orthorhombic InBiO3 (Pnma) by DFT (PBEsol) → mean clamped-ion dielectric constant 6.479, direction-averaged n(0) 2.545
monoclinic Ag2H6N2IBr (Pm) by DFT (PBEsol) → mean clamped-ion dielectric constant 4.039, direction-averaged n(0) 2.010
wurtzite InP (P63mc), -0.8% biaxial strain in the (11-20) plane by DFT (PBEsol) (remark: doubtful) → mean clamped-ion dielectric constant 11.30, direction-averaged n(0) 3.362; vs experimental value: unstrained InP (F-43m): refractive index = 3.29 (at 1000 nm); unstrained InP (zincblende, F-43m): electronic permittivity = 9.55
tetragonal Zn5S2Te3 (I-4m2) by DFT (PBEsol) (remark: doubtful) → mean clamped-ion dielectric constant 8.111, average lattice thermal conductivity at 300 K 8.276 W/mK, lattice thermal conductivity κ⊥ (normal to c) at 300 K 9.594 W/mK, average κL at 300 K (isotopically pure) 8.523 W/mK, direction-averaged n(0) 2.848
NaAg3SiSe4 (P-43m), on the lattice of NaAg3TiSe4 by DFT (r2SCAN) (remark: doubtful) → mean clamped-ion dielectric constant 5.191, direction-averaged n(0) 2.278
BiTaO4 (Pnc2) by r2SCAN+D3(BJ)-ATM → mean clamped-ion dielectric constant 5.482, direction-averaged n(0) 2.341
3R-AlAgO2 by BLYP → mean clamped-ion dielectric constant 5.615, direction-averaged n(0) 2.370, refractive index difference ne − no -0.106
ScAl4Sb3P2 (P1) by DFT (PBEsol) (remark: doubtful) → mean clamped-ion dielectric constant 11.64, direction-averaged n(0) 3.411
orthorhombic RhZnScO4 (Imma), ε_biax = +1.5% in the (100) plane, all other strains zero by DFT (PBEsol) (remark: doubtful) → mean clamped-ion dielectric constant 6.234, direction-averaged n(0) 2.497
CsK2InCl6 (R3), +1% biaxial strain in the (0001) plane by SG4 → mean clamped-ion dielectric constant 2.485, direction-averaged n(0) 1.577, refractive index difference ne − no -0.008
orthorhombic Mg3Te2Se (Immm) by r2SCAN+D3(BJ) (remark: doubtful) → mean clamped-ion dielectric constant 6.965, direction-averaged n(0) 2.639
SrPtWO6 (P312) by DFT (LDA) → mean clamped-ion dielectric constant 5.277, direction-averaged n(0) 2.297, refractive index difference ne − no -0.623
MgAgAlTe3 (Cm) by DFT (PBEsol) (remark: doubtful) → mean clamped-ion dielectric constant 7.812, direction-averaged n(0) 2.795
orthorhombic PtK2Se2 (Immm) by HLE16 → mean clamped-ion dielectric constant 5.033, direction-averaged n(0) 2.244
brownmillerite In2Ba2O5, biaxially strained by +1% in the (001) plane by DFT (PBEsol) (remark: doubtful) → mean clamped-ion dielectric constant 4.694, direction-averaged n(0) 2.167
LaTaO4 (Cmc21) by DFT (PBEsol) → mean clamped-ion dielectric constant 5.151, direction-averaged n(0) 2.270; vs experimental value: LaTaO4 (monoclinic P21/c): electronic permittivity = 4.63 (ceramic, 300 K, infrared reflectivity fit)
monoclinic Rb7CsTe4 (Pm) by DFT (r2SCAN) → mean clamped-ion dielectric constant 3.663, direction-averaged n(0) 1.914
triclinic AlGaHgS3Se (P1) by DFT (r2SCAN) → mean clamped-ion dielectric constant 6.020, direction-averaged n(0) 2.454
CsIBr6 (R-3m) by EV93 → mean clamped-ion dielectric constant 5.215, direction-averaged n(0) 2.284
rhombohedral CaBiSbTiO6 (R3) by DFT (PBEsol) → mean clamped-ion dielectric constant 6.511, direction-averaged n(0) 2.552
rhombohedral BiTlAuAgCl6 (R3) by SG4 → mean clamped-ion dielectric constant 4.534, direction-averaged n(0) 2.129
Ge2SnN4 (R3m) by DFT (PBEsol) (remark: doubtful) → mean clamped-ion dielectric constant 7.670, average lattice thermal conductivity at 300 K 22.67 W/mK, lattice thermal conductivity κ⊥ (normal to c) at 300 K 21.64 W/mK, c-axis lattice thermal conductivity at 300 K 24.74 W/mK, average κL at 300 K (isotopically pure) 23.55 W/mK, direction-averaged n(0) 2.769
monoclinic CdZn2MgS3Se (Cm) by DFT (PBEsol) → mean clamped-ion dielectric constant 5.925, direction-averaged n(0) 2.434
trigonal Sr2BaSb2 (P-3m1) by DFT (PBEsol) (remark: doubtful: it relaxed to a cell whose proportions differ from the given one's by over 8%) → mean clamped-ion dielectric constant 9.998, direction-averaged n(0) 3.162
CsTlCuAgBr3Cl (P1) by DFT (PBEsol) → mean clamped-ion dielectric constant 3.917, direction-averaged n(0) 1.979
Sc2GaAlN4 (P2/m) by DFT (PBEsol) (remark: doubtful) → mean clamped-ion dielectric constant 8.438, direction-averaged n(0) 2.905
rhombohedral CdCaBr2 (R-3m) by DFT (LDA) → mean clamped-ion dielectric constant 4.150, direction-averaged n(0) 2.037, refractive index difference ne − no -0.245, lowest zone-center optical phonon frequency (negative if imaginary) 24.61 1/cm
orthorhombic AlK3P2 (Ibam), biaxially strained by +0.8% in the (001) plane by DFT (r2SCAN) (remark: doubtful) → mean clamped-ion dielectric constant 5.264, direction-averaged n(0) 2.294
two-layer pseudowollastonite (CaSiO3) (C2/c), +1.2% uniaxial strain along [001] by r2SCAN+D3(BJ)-ATM → mean clamped-ion dielectric constant 2.717, direction-averaged n(0) 1.648; vs experimental value: unstrained CaSiO3 (pseudowollastonite, C2/c): refractive index = 1.611 (at 589 nm)
monoclinic Ti3Ba2O8 (C2/m) by DFT (PBEsol) → mean clamped-ion dielectric constant 4.912, direction-averaged n(0) 2.216
La4C4S3O (Cm) by DFT (r2SCAN) → mean clamped-ion dielectric constant 5.326, direction-averaged n(0) 2.308
Ba2LaNbO6 (I4/m) by DFT (PBEsol) → mean clamped-ion dielectric constant 4.944, direction-averaged n(0) 2.224, refractive index difference ne − no 0.041